Calculated properties

Rb₂SrGeI₆ in P4/mmm (under an applied pressure of 1.5 GPa) was studied in PBE, where its volume equals 44.8 Å³/atom. rock-salt LiBr in Fm-3m (at 3 GPa) was studied in PBE+D4, where its volume equals 18.4 Å³/atom. In experiments on LiBr (Fm-3m) at ambient pressure, the volume is 20.81 Å³/atom (diffraction). Within r2SCAN, AuAlO₂ in P3m1 is found to have a volume of 13.0 Å³/atom. Hf₅Nb₃ in Pm (under an applied pressure of 5 GPa) was studied in LDA, where its volume equals 18.8 Å³/atom.